Simulation summary

Hf2Ir2Co2InSi in P-4m2 was studied in PET-OMat-S (machine-learned potential), where its volume equals 15.8 Å³ per atom.
MoGa in Pm-3m was studied in r2SCAN-L, where its formation energy equals 0.19 eV per atom.
Within DFT (r2SCAN), FeSbSe in P2_1/c ((001) biaxial strain, ε∥ = +2.4%, ε⊥ = 0) is found to have a computed band gap of 0.67 eV.
CsCl-type RhFe was studied in DFT (r2SCAN) (remark: doubtful), where its elastic constant C11 equals 298.7 GPa, its Poisson's ratio (Hill average) equals 0.324 and its longitudinal speed of sound in a polycrystal equals 5.783 km/s.
Within HSE06+D3, Bi2Y2Te3S3 in Pm is found to have a computed band gap of 1.16 eV.
Mg3TiRh4 in P4/mmm (+3.6% uniaxial strain along [001]) was studied in DFT-PBEsol, where its volume equals 14.6 Å³ per atom.
SiSe2 in P-3m1 was studied in rev-vdW-DF2, where its volume equals 21.8 Å³ per atom. Experiment gives SiSe2 (Ibam) a volume of 28.25 Å³/atom (diffraction).
MnPd2Li in Fm-3m was studied in DFT (r2SCAN), where its volume equals 14.3 Å³ per atom.